With SevenNet-l3i5 (machine-learned potential), we obtain for monoclinic InAlGa2O6 (space group Cm) ([100] axis strained uniaxially by +2.4%) a volume of 11 Å³ per atom.
With PBEsol, we obtain for In3GaAsSb3 (space group Pmm2) a volume of 31 Å³ per atom.
Calculations on wurtzite ZnTe with Stillinger-Weber (force field) yield a volume of 28 Å³ per atom. In the lab, it shows a volume of 27.59 Å³/atom (diffraction).
Calculations on cubic In (space group Im-3m) (initial space group I4/mmm) with PBEsol yield a volume of 26 Å³ per atom. As measured, In (I4/mmm) has a volume of 26.14 Å³/atom (diffraction).
With PBEsol, we obtain for orthorhombic ordered TiSi0.75Ge0.25 (space group Fmmm) ([001] axis strained uniaxially by -1.2%) a volume of 14 Å³ per atom.
Calculations on TiSiC2 (space group P3m1) (P3m1 order with 25% unlike pairs) with PBEsol yield a volume of 12 Å³ per atom.
With LDA, we obtain for zinc-blende InSb (space group F-43m) a volume of 33 Å³ per atom. Experiment gives InSb (F-43m) a volume of 33.98 Å³/atom (diffraction).
Calculations on orthorhombic ordered Mg0.5Zn0.5O (space group Pmc2_1) with rigid-ion Morse (force field) yield a volume of 12 Å³ per atom.
With PBE, we obtain for monoclinic ScGa2Al3N6 (space group Cm) a volume of 12 Å³ per atom.
Calculations on cubic Sr4SiIBr3 (space group P-43m) with PBE yield a volume of 44 Å³ per atom.
Calculations on cubic WO3 (space group Pm-3m) (+3% biaxial strain parallel to (001)) with PBE yield a volume of 15 Å³ per atom. In the lab, unstrained WO3 (P21/c) shows a volume of 13.22 Å³/atom (diffraction).
Calculations on monoclinic Ta3W2Ru5 (space group P2/m) (under 8 GPa) with PBE yield a volume of 15 Å³ per atom.